Calculated properties

crystal & space group & system & method & remark & result & experiment \\
\hline
rhombohedral As1 Br1 Cr1 & R3m & C_i (q = 0) defect, 24-site supercell & PBE & - & M_tot per cell 17.99 μ_B; maximum local spin moment 2.728 μ_B & - \\
tetragonal Al2 Co1 Rh1 & P4/mmm & - & optB88-vdW & - & net magnetic moment μ 0.04 μB per atom & - \\
tetragonal La1 Os2 Si2 (100) surface & I4/mmm & 8.4 Å thick layer & r2SCAN & - & density of electronic states g(E) within roughly 0.2 eV on either side of the Fermi level 0.824 states/eV per atom & - \\
RbCd4P3 & C2/m & - & PBE & - & volume per atom 26.0 Å³ per atom & - \\
orthorhombic As1 In2 P1 & Pmn21 & - & GFN1-xTB (tight binding) & - & volume per atom 27.3 Å³ per atom & - \\
WC-type molybdenum monocarbide (11-20) surface & - & 4.3 Å thick layer & PBE & - & vacuum work function 3.86 eV & MoC (phase not stated): work function 3.8 eV \\
A15 triniobium aluminide & - & Sn_Al defect, 1 of 8 replaced & r2SCAN & - & energy of substitution 0.04 eV & - \\
cubic Cs1 F6 Ge1 Rb1 & F-43m & - & PBE & - & theoretical lowest direct band-gap energy E_dir 5.977 eV & - \\
perovskite-type ScRh3B & - & C_B defect, 25% C doping & rSCAN & - & density of electronic states g(E) within roughly 0.4 eV on either side of the Fermi level 0.491 states/eV per atom & - \\
1T-tantalum diselenide & P-3m1 & two-dimensional (2D) nanosheet, 1-layer & optB88-vdW & - & vacuum work function 4.89 eV & TaSe2 (P63/mmc): work function 5.5 eV (film, 4 layers, in-situ ultraviolet photoemission) \\
trigonal Al2 As1 P1 & P3m1 & - & PET-MAD-S 1.6 (machine-learned potential) & - & volume per atom 21.7 Å³ per atom & - \\
monoclinic Cl8 Hf1 Zr1 & P2 & - & PBE+D3(BJ) & - & mean separation ⟨d⟩ between hafnium and its 6 closest neighbors 2.477 angstrom; mean separation ⟨d⟩ between zirconium and its 6 closest neighbors 2.502 angstrom & - \\
tetragonal Ge1 N4 Si2 & I41/amd & S_N defect, 1 of 16 replaced & r2SCAN & - & cell parameter a 5.671 angstrom; c lattice constant 8.036 angstrom; average bond length at the dopant site (4 nearest neighbors) 2.218 angstrom; volume change per atom 5.299 % & - \\
HfTi3N2 & Amm2 & (010) surface, 7.0 Å film & PBEsol & - & mean nearest-neighbour (NN) spacing 2.051 angstrom; separation of the film's two opposite outermost atomic planes 5.984 angstrom; shortest nearest-neighbor distance 1.984 angstrom & - \\
monoclinic Si3 Sn1 & C2 & Sn_i (q = 0) defect, silicon-rich, 32 atoms/cell & PBE & - & energy of formation 0.86 eV & - \\
monoclinic Ag2 Cl5 Na3 & C2/m & - & PBE & - & cell parameter a 6.987 angstrom; b lattice parameter 4.034 angstrom; c lattice constant 16.26 angstrom & - \\
orthorhombic Al1 Cu1 Pt2 & Pmmm & V_Cu (q = 0) defect, biaxial ε∥ = +1% on (100) ≡ {110}_tet, 32 atoms/cell & PBE & - & density of electronic states g(E) within roughly 0.4 eV on either side of the Fermi level 0.274 states/eV per atom & - \\
hexagonal In2 S1 Se1 & P63mc & two-dimensional (2D) nanosheet, 1-layer & PBE+D3(BJ) & - & theoretical lowest direct band-gap energy E_dir 1.854 eV & - \\
tetragonal Ni1 Pt3 Si4 & I4mm & V_Pt (q = 0) defect (10-fold site), 32-atom cell, μi = μi(pure element) & MACE-MPA-0 (machine-learned potential) & - & energy of formation 2.06 eV & - \\
NiCrO4 & C2/m & - & PBE+D3(BJ) & - & average interlayer spacing 4.453 angstrom & - \\
hexagonal C3 Ga3 Sc1 & P63/mmc & H_i (q = 0) defect, 56-atom cell, μi = μi(pure element) & PBE & doubtful & energy of formation 0.72 eV & - \\
trigonal C2 Si1 W1 & P3m1 & V_W (q = 0) defect (site 2 of 2), 32-atom cell, μi = μi(pure element) & AM05 & doubtful: it includes the strain energy of another functional's geometry & energy of formation 2.90 eV & - \\
trigonal Se2 Te2 W1 Zr1 & P3m1 & Ga_Zr defect, 1 of 4 replaced & PBE & doubtful: it includes the strain energy of another functional's geometry & energy of substitution 1.86 eV & - \\
gray arsenic & - & V_As (q = 0) defect, 32-atom cell, μi = μi(pure element) & LDA & - & energy of formation 1.61 eV & - \\